SnSi3C2Ge2 [P3m1]; PBE; cell parameter a 3.179 Å; c lattice constant 14.75 Å; ρ_calc 4.787 g/cm3; mean nearest-neighbor separation 2.194 Å
nickel orthosilicate (Ni2SiO4) [Fd-3m], non-spin-polarized; PBEsol; cell parameter a 7.996 Å; ρ_calc 5.443 g/cm3; mean nearest-neighbor separation 1.774 Å [expt.: Ni2SiO4 (spinel, Fd-3m): density 5.35 g/cm³; Ni2SiO4 (γ (spinel), Fd-3m): a = 8.043 Å (296 K, X-ray diffraction)]
BaMnSb2 [I4/mmm], +2.4% biaxial strain in the (001) plane; PBE (remark: not the ground state); cell parameter a 4.590 Å; c lattice constant 23.76 Å; ρ_calc 5.780 g/cm3; mean nearest-neighbor separation 3.080 Å; shortest center-to-vertex distance in the Mn coordination polyhedron 2.739 Å; longest Mn bond length in the first coordination shell 2.739 Å [expt.: unstrained BaMnSb2 (I4/mmm): a = 4.53, c = 24.34 Å (diffraction)]
In2AsSb [P3m1]; PBE; cell parameter a 4.510 Å; c lattice constant 7.424 Å; ρ_calc 5.413 g/cm3; mean nearest-neighbor separation 2.725 Å
GaTaSe4 [P2/m], +1.5% uniaxial strain along [001]; PBE+D3(BJ); cell parameter a 5.838 Å; lattice parameter b 3.515 Å; c lattice constant 6.604 Å; ρ_calc 6.943 g/cm3; mean nearest-neighbor separation 2.559 Å; shortest center-to-vertex distance in the Ta coordination polyhedron 2.577 Å
Cs2Li2SiO4 [P-1]; PBE; cell parameter a 5.598 Å; lattice parameter b 5.802 Å; c lattice constant 9.518 Å; ρ_calc 4.120 g/cm3; mean nearest-neighbor separation 2.020 Å; shortest center-to-vertex distance in the O coordination polyhedron 1.640 Å [expt.: a = 5.581 Å (powder, Guinier-Simon X-ray diffraction, on the paper's own axes)]
CuPt-ordered Ga2AsSb [R3m]; PBEsol; cell parameter a 4.167 Å; c lattice constant 20.44 Å; ρ_calc 5.447 g/cm3; mean nearest-neighbor separation 2.503 Å; shortest center-to-vertex distance in the Sb coordination polyhedron 2.591 Å; longest Sb bond length in the first coordination shell 2.647 Å
TiTaNbCo9 [P4mm], (001) in-plane biaxial strain of +2%; PBE; cell parameter a 3.687 Å; c lattice constant 10.61 Å; ρ_calc 9.808 g/cm3; mean nearest-neighbor separation 2.544 Å; shortest center-to-vertex distance in the Co coordination polyhedron 2.526 Å; longest Co bond length in the first coordination shell 2.607 Å
MgIrP2 [R3m], at 3 GPa; PBE; cell parameter a 3.834 Å; c lattice constant 19.17 Å; ρ_calc 5.687 g/cm3; mean nearest-neighbor separation 2.307 Å; shortest center-to-vertex distance in the Mg coordination polyhedron 2.478 Å; longest Mg bond length in the first coordination shell 2.560 Å
Ag9InSn2 [P-6m2]; PBE; cell parameter a 3.097 Å; c lattice constant 28.81 Å; ρ_calc 9.180 g/cm3; mean nearest-neighbor separation 2.947 Å
ScCoSi [Pnma], -2.25% uniaxial strain along [100]; PBEsol; cell parameter a 6.245 Å; lattice parameter b 3.959 Å; c lattice constant 6.815 Å; ρ_calc 5.202 g/cm3; mean nearest-neighbor separation 2.419 Å; shortest center-to-vertex distance in the Sc coordination polyhedron 2.683 Å [expt.: ScCoSi (Pnma): a = 6.401 Å (powder, Guinier X-ray diffraction, on the paper's own axes)]
Co2PCl [P-4m2]; PBE; cell parameter a 2.947 Å; c lattice constant 6.854 Å; ρ_calc 5.142 g/cm3; mean nearest-neighbor separation 2.217 Å